When Cs2Co2PtSe4 (No. 69) is calculated with HSE, the calculated minimum direct band gap is 1.95 eV and the bandgap calculated with spin–orbit coupling (SOC) is 1.79 eV. We ran HSE on Li4CoPoO6 (C2) and found that its calculated minimum direct band gap is 2.00 eV and its bandgap calculated with spin–orbit coupling (SOC) is 1.95 eV. We ran HSE on C15H10Br2O (No. 2) and found that its calculated minimum direct band gap is 4.79 eV and its bandgap calculated with spin–orbit coupling (SOC) is 4.75 eV. When PdPt3S4 (P42/m) is calculated with HSE, the calculated minimum direct band gap is 1.32 eV, the bandgap calculated with spin–orbit coupling (SOC) is 1.15 eV and the calculated direct band gap with SOC is 1.16 eV. We ran HSE on LaAcInN3 (No. 11) and found that its calculated minimum direct band gap is 1.81 eV, its bandgap calculated with spin–orbit coupling (SOC) is 1.76 eV and its calculated direct band gap with SOC is 1.81 eV. We ran HSE on Cs2RhU3O12 (No. 166) and found that its calculated minimum direct band gap is 1.59 eV. When FrTbO2 (No. 194) is calculated with HSE (remark: 4f levels left out), the calculated minimum direct band gap is 4.22 eV, the bandgap calculated with spin–orbit coupling (SOC) is 3.87 eV and the calculated direct band gap with SOC is 4.14 eV. When C12H10O4PbS2 (No. 15) is calculated with r2SCAN+rVV10, the calculated minimum direct band gap is 1.90 eV and the bandgap calculated with spin–orbit coupling (SOC) is 1.86 eV. When Ba2In2O5 (barium indate) (No. 121) is calculated with r²SCAN, the calculated minimum direct band gap is 2.37 eV. Measurements on Ba2In2O5 (Ima2) find an optical gap of 2.94 eV (at an unstated temperature, by diffuse reflectance spectroscopy, on a polycrystal). When Ba2GdAlSe5 (No. 2) is calculated with r2SCAN+rVV10, the calculated minimum direct band gap is 2.34 eV. When TlCd3(CO3)4 (No. 155) is calculated with HSE, the calculated minimum direct band gap is 1.22 eV and the bandgap calculated with spin–orbit coupling (SOC) is 1.12 eV. We ran HSE on BaEuZn2O2Se2 (No. 156) and found that its calculated minimum direct band gap is 1.06 eV. When Rb2FePu3O12 (No. 12) is calculated with r2SCAN+U, the calculated minimum direct band gap is 1.17 eV and the bandgap calculated with spin–orbit coupling (SOC) is 0.81 eV. When ZnInPS (No. 160) is calculated with GW (G0W0@r2SCAN), the calculated minimum direct band gap is 1.85 eV, the spectral weight of the quasiparticle peak at the VBM is 0.77, the Z(CBM) is 0.80, the bandgap calculated with spin–orbit coupling (SOC) is 1.82 eV and the calculated direct band gap with SOC is 1.82 eV. When Bi4FeAl7O18 (No. 3) is calculated with r2SCAN+U, the calculated minimum direct band gap is 2.97 eV and the bandgap calculated with spin–orbit coupling (SOC) is 2.91 eV. When hexagonal lithium peroxide (No. 194) is calculated with HSE, the calculated minimum direct band gap is 4.44 eV and the bandgap calculated with spin–orbit coupling (SOC) is 4.43 eV. As measured, it has an optical gap of 3.0 eV (powder, 295 K, UV/Vis diffuse reflectance).